AgZrO3 [Pc]
functional: DFT (r2SCAN)
net spin moment: 0.00 Bohr magnetons per atom

GaGe [F-43m], no spin
functional: r2SCAN+rVV10
ρ_calc: 5.14 g/cc
cohesion energy: 3.36 eV/atom
N(EF): 0.545 per eV per atom

KNiO2 [C2/m]
functional: DFT (r2SCAN)
G-modulus: 20 GPa
elastic modulus: 51 GPa

TiNb4Te8 [P6_3/mmc]
functional: DFT (PBEsol)
enthalpy of formation: -0.55 eV/atom

boron nitride (BN) [Pmc2_1]
functional: DFT (r2SCAN)
enthalpy of formation: -1.25 eV/atom
experiment: BN (P63/mmc): formation enthalpy -250 kJ/mol (298 K, NIST-JANAF thermochemical tables)

Hf2Mn3Fe [R-3m]
functional: DFT (r2SCAN)
G-modulus: 77 GPa
elastic modulus: 186 GPa

TeO3 [C2]
functional: DFT (r2SCAN)
r2SCAN electronic dielectric constant: 6.09

LuMoO3 [P6_322]
functional: DFT (r2SCAN)
ρ_calc: 8.19 g/cc
decomposition energy ΔEd (compound minus competing phases): 179 meV/atom
cohesion energy: 6.42 eV/atom

Li3ScNi2 [P3m1]
functional: DFT (r2SCAN)
net spin moment: 0.00 Bohr magnetons per atom

ArSe2 [P2_1]
functional: r2SCAN+rVV10
enthalpy of formation: -0.02 eV/atom

KNa2Sc2TiSe6 [P31m]
functional: DFT (r2SCAN)
B0: 47 GPa

Co6Ir [C2/m]
functional: DFT (r2SCAN)
maximum atomic magnetic moment μ_max: 2.02 Bohr magnetons
μ0M: 1.77 T
magnitude of the spin polarization at the Fermi level: 58 %
energetic preference for ferromagnetism over the lowest-lying alternative ordering: 179 meV per magnetic atom